Calculated properties

CuAlO2, doped with 10^19.3 cm⁻³ Mg, grown at 410 °C with anion share 0.62 and copper share 1 and 10^−1 bar of hydrogen, annealed at 410 °C
functional: our DFT code (r2SCAN)
remark: hydrogen from H2 or its compound with the anion, whichever gives it the lower chemical potential
supersaturation: -0.669 eV

HfO2: monoclinic HfO2 with 1 C and 1 F added, and 3 O removed, in charge state −1, structure 676e54
functional: r²SCAN
energy from the start: -0.99 eV

Eu2O2(CO3) (C2, #5)
functional: r²SCAN
volume: 13.0 Å³ per atom

(HF)2(HCl)2(H2S) system under study
functional: counterpoise-corrected MP2/CBS with CCSD(T) correction for pairs and strains
binding per molecule: 17.7 kJ/mol

Pd on Pd(100) at −2% strain, at 358 K and 0.001 ML/s
functional: GGA-PBE
terrace barrier: 0.703 eV

Zr2Ni (I4/mmm, #139)
functional: r²SCAN
formation energy: -0.23 eV per atom
measured: Zr2Ni (I4/mcm): formation enthalpy -93.61 kJ/mol (298 K, direct synthesis calorimetry)

C–Si in Al18Ga18N36
functional: HSE06 level and multiphonon plus radiative capture, with detailed balance
DLTS peak temperature: 295 K

strained Si (ε = +0.5%) doped to N_Al = 1 × 10¹³ cm⁻³
functional: VASP (r2SCAN)
remark: the next with an even envelope
splitting to the next level: 29.8 meV

NbN on nitride planes Al·Al·Al·Al·Al·Al·Al·Al·Al·Al on GaN at +0% strain, In in channel plane 2
functional: our DFT code (PBE)
remark: planes in order from the GaN
sheet density: 29.1 10¹²/cm²
least buckling of a nitride plane: 0.57 Å
depth of the electron gas: 3.76 Å
subband splitting: 0.845 eV

LiOH·H2O (C2/m)
functional: r²SCAN
volume: 7.5 Å³ per atom
measured: volume 7.59 Å³/atom (diffraction)

CrOBr (Pmmn)
functional: r2SCAN+U+rVV10
exfoliation energy: 16.3 meV/Å²

cubic phase of BN grown with anion share 1 at 850 °C and containing beryllium impurities at 10^18.5 per cm³
functional: our DFT code (r2SCAN)
log10 of the holes per cm³: 17.82
log10 of the solubility per cm³: 17.52
supersaturation: 0.426 eV